{"compound": "monoclinic Fe₂GaSb", "space_group": "P2₁", "system": "-1.6% (001) biaxial strain", "method": "GGA-PBE", "volume [Å³/atom]": 14.4}
{"compound": "Mn2NiS2Se", "space_group": "P3m1", "system": "+2% biaxial strain in the (11-20) plane", "method": "GGA-PBEsol", "volume [Å³/atom]": 15.4}
{"compound": "rhombohedral AlBi₂O₆Ru", "space_group": "R-3", "method": "MACE-MPA-0 (machine-learned potential)", "volume [Å³/atom]": 12.1}
{"compound": "cubic N₄Sc₃Ti", "space_group": "Pm-3m", "system": "+1.5% (110) biaxial strain", "method": "PET-OMAD-S (machine-learned potential)", "volume [Å³/atom]": 10.8}
{"compound": "rhombohedral As₆Ga₇Sb", "space_group": "R3m", "method": "PET-OMAD-S (machine-learned potential)", "volume [Å³/atom]": 23.5}
{"compound": "bcc Nb", "method": "r²SCAN", "volume [Å³/atom]": 18.0, "experimental value": "volume 18.56 Å³/atom (diffraction)"}
{"compound": "monoclinic NiP₂", "system": "-1.6% (100) biaxial strain", "method": "GGA-PBEsol", "volume [Å³/atom]": 14.0, "experimental value": "unstrained NiP2 (C2/c): volume 14.59 Å³/atom (diffraction)"}
{"compound": "rhombohedral AlGa₃O₆", "space_group": "R3", "system": "-1.6% (10-10) biaxial strain", "method": "GGA-PBEsol", "volume [Å³/atom]": 9.2}
{"compound": "rhombohedral AgAl₂Ni", "space_group": "R3m", "method": "EAM (force field)", "remark": "doubtful: it relaxed to a cell whose proportions differ from the given one's by over 8%", "volume [Å³/atom]": 15.5}
{"compound": "trigonal HgMgS₂", "space_group": "P3m1", "system": "[0001] axis strained uniaxially by +2%", "method": "BLYP", "volume [Å³/atom]": 27.0}
{"compound": "Ga2AlAs3", "space_group": "C2221", "method": "GGA-PBE", "volume [Å³/atom]": 23.7}
{"compound": "monoclinic AsF₄N₂P", "space_group": "Cm", "method": "PET-MAD-S 1.6+D3(BJ) (machine-learned potential)", "volume [Å³/atom]": 14.0}
{"compound": "tetragonal Mg₅Na₂Sn₃", "space_group": "I4/mmm", "system": "+1.5% (001) biaxial strain", "method": "GGA-PBEsol", "volume [Å³/atom]": 25.7}
{"compound": "tetragonal GePdTa", "space_group": "P4/nmm", "method": "GGA-PBEsol", "volume [Å³/atom]": 16.5}
{"compound": "orthorhombic FeLi₂O₃", "space_group": "Cmc2₁", "method": "PET-OMat-S (machine-learned potential)", "volume [Å³/atom]": 11.1}
{"compound": "monoclinic AgTa₃W₄", "space_group": "Pm", "system": "[010] axis strained uniaxially by -0.5%", "method": "SevenNet-0 (machine-learned potential)", "volume [Å³/atom]": 16.9}